{"formula": "V-phase Sc2AlSi2", "xc": "DFT (PBEsol)", "bulk modulus B_0 [GPa]": 108}
{"formula": "monoclinic GaS (gallium monosulfide)", "sg": "Cm, #8", "xc": "HSE06+D3(BJ)", "bulk modulus B_0 [GPa]": 41, "lab value": "GaS (P63/mmc): bulk modulus = 37 GPa"}
{"formula": "monoclinic ZrTeSe", "sg": "Cm, #8", "xc": "MACE-MPA-0 (machine-learned potential)", "bulk modulus B_0 [GPa]": 44}
{"formula": "monoclinic KLaZr2O6", "sg": "C2/m, #12", "xc": "r2SCAN meta-GGA", "bulk modulus B_0 [GPa]": 83}
{"formula": "trigonal CdHg5Te6", "sg": "P31m, #157", "xc": "PET-OMAD-S (machine-learned potential)", "bulk modulus B_0 [GPa]": 38}
{"formula": "tetragonal Ag5Cu2", "sg": "I4/mmm, #139", "xc": "PET-MAD-S 1.6 (machine-learned potential)", "bulk modulus B_0 [GPa]": 95}
{"formula": "orthorhombic HfTa2SiGe", "sg": "Pmc21, #26", "xc": "PET-MAD-S 1.6 (machine-learned potential)", "bulk modulus B_0 [GPa]": 162}
{"formula": "HfTiNi8", "sg": "P4/m", "xc": "r2SCAN meta-GGA", "bulk modulus B_0 [GPa]": 203}
{"formula": "monoclinic PdPtNi2Si4", "sg": "Pm, #6", "xc": "r2SCAN meta-GGA", "bulk modulus B_0 [GPa]": 181}
{"formula": "rhombohedral Sn4GeTe5", "sg": "R-3m, #166", "xc": "DFT (PBEsol)", "bulk modulus B_0 [GPa]": 49, "lab value": "Sn0.8Ge0.2Te (alloy, Fm-3m): bulk modulus = 36.89 GPa (diamond-anvil synchrotron X-ray diffraction at room temperature)"}
{"formula": "Mn3Fe6Si2Ge", "sg": "Immm", "xc": "PET-OMat-S (machine-learned potential)", "bulk modulus B_0 [GPa]": 260}
{"formula": "tetragonal TaMn5Al4", "sg": "P4/mmm, #123", "xc": "DFT (PBEsol)", "bulk modulus B_0 [GPa]": 176}
{"formula": "Na2PdNiO4", "sg": "P2/m", "xc": "PET-OMat-S (machine-learned potential)", "bulk modulus B_0 [GPa]": 109}
{"formula": "orthorhombic La2Cu8AlIn", "sg": "Immm, #71", "xc": "SevenNet-0 (machine-learned potential)", "bulk modulus B_0 [GPa]": 91}
{"formula": "In2AlGa5Te4S4", "sg": "Cm", "xc": "PET-OMAD-S+D3(BJ) (machine-learned potential)", "bulk modulus B_0 [GPa]": 37}
{"formula": "monoclinic MgTl2SiTe3Se", "sg": "Cm, #8", "xc": "DFT (PBEsol)", "bulk modulus B_0 [GPa]": 26}
{"formula": "Ru5Ni2", "sg": "R-3m", "xc": "PET-OMat-S (machine-learned potential)", "bulk modulus B_0 [GPa]": 254}
{"formula": "trigonal Ti6Pb2O", "sg": "P-3m1, #164", "xc": "DFT (PBEsol)", "bulk modulus B_0 [GPa]": 128}
{"formula": "monoclinic ScZrCoSi2", "sg": "C2/m, #12", "xc": "MACE-MPA-0 (machine-learned potential)", "bulk modulus B_0 [GPa]": 136}
{"formula": "cubic Ba3Pd4Zn4", "sg": "I-43m, #217", "xc": "DFT (PBEsol)", "bulk modulus B_0 [GPa]": 67}
{"formula": "orthorhombic Mg3HgTe2Se2", "sg": "Cmm2, #35", "xc": "PET-OMat-S (machine-learned potential)", "bulk modulus B_0 [GPa]": 38}
{"formula": "tetragonal Ba4CaF10", "sg": "I4/m, #87", "xc": "PET-MAD-S 1.6 (machine-learned potential)", "bulk modulus B_0 [GPa]": 64}
{"formula": "RhNi3Si2", "sg": "Pmc21", "xc": "SevenNet-l3i5 (machine-learned potential)", "bulk modulus B_0 [GPa]": 191}
{"formula": "tetragonal NiCu2Al", "sg": "P4/mmm, #123", "xc": "HSE03", "bulk modulus B_0 [GPa]": 148}
{"formula": "orthorhombic Co2WGe2", "sg": "Fmmm, #69", "xc": "HSE06 hybrid DFT", "bulk modulus B_0 [GPa]": 223}
{"formula": "hexagonal SrPdSb", "sg": "P-6m2, #187", "xc": "PET-OMat-S (machine-learned potential)", "bulk modulus B_0 [GPa]": 55}
{"formula": "monoclinic Sn3GeCSi7", "sg": "Cm, #8", "xc": "PET-OMat-S (machine-learned potential)", "bulk modulus B_0 [GPa]": 72}
{"formula": "monoclinic FePtNi4", "sg": "P2/m, #10", "xc": "PET-OMat-S (machine-learned potential)", "bulk modulus B_0 [GPa]": 101}
{"formula": "orthorhombic Fe2Co3Si3", "sg": "Amm2, #38", "xc": "PET-OMat-S (machine-learned potential)", "bulk modulus B_0 [GPa]": 206}
{"formula": "Rb5Cl4I", "sg": "I4/mmm", "xc": "DFT (PBEsol)", "bulk modulus B_0 [GPa]": 14}
{"formula": "orthorhombic Cu21Si2Ge", "sg": "Immm, #71", "xc": "DFT (PBEsol)", "bulk modulus B_0 [GPa]": 167}
{"formula": "hexagonal La5ZnPb3", "sg": "P63/mcm, #193", "xc": "HSE06 hybrid DFT", "bulk modulus B_0 [GPa]": 50}